DFT results

| Crystal | Space group | System | Theory | Remark | Cell volume per atom [A^3/atom] | experimental value |
|---|---|---|---|---|---|---|
| Sr9Cd4Bi9 | Pbam, orthorhombic | - | optB88-vdW | - | 36.1 | - |
| BaPb5 | P6/mmm, hexagonal | - | MACE-MPA-0 (machine-learned potential) | - | 33.9 | - |
| Hg2Zn3S2Te3 | R3m, rhombohedral | -1.5% uniaxial strain parallel to [1-100] | Stillinger-Weber (force field) | - | 26.6 | - |
| Pb2Cd2SnSe5 | R-3m | R-3m order with 0% unlike pairs | PBEsol | - | 25.5 | - |
| PtS | P42/m | - | r2SCAN | - | 17.2 | PtS (P42/mmc): volume 18.36 Å³/atom (diffraction) |
| CaRhC | P42/mmc, tetragonal | - | SevenNet-l3i5 (machine-learned potential) | doubtful: it relaxed to a cell whose proportions differ from the given one's by over 8% | 17.5 | - |
| GdGa2 | P6/mmm, hexagonal | - | PBEsol | - | 20.6 | volume 21.30 Å³/atom (diffraction) |
| CdZnHfSe4 | I-4, tetragonal | - | HSE06 | - | 28.5 | - |
| NaBiS2 | Pm | - | r2SCAN | - | 24.0 | - |
| Na2AlBSe4 | I-4, tetragonal | - | PBEsol | - | 22.6 | - |
| ReWCr10 | P-1 | +1% biaxial strain in the (001) plane | PET-OMat-S (machine-learned potential) | - | 12.5 | - |
| Mo6NiGa | Pm-3, cubic | - | LDA | - | 14.1 | - |
| CaHfN2 | P4/nmm | - | r2SCAN | - | 15.7 | - |
| Cs2Na2HfSe4 | C222, orthorhombic | - | PET-OMat-S (machine-learned potential) | - | 39.0 | - |
| tetragonal CHN | - | - | LDA | doubtful: it relaxed to a cell whose proportions differ from the given one's by over 8% | 10.5 | - |
| Zr3Nb5Si8 | Pm, monoclinic | - | PET-MAD-S 1.6 (machine-learned potential) | - | 16.1 | - |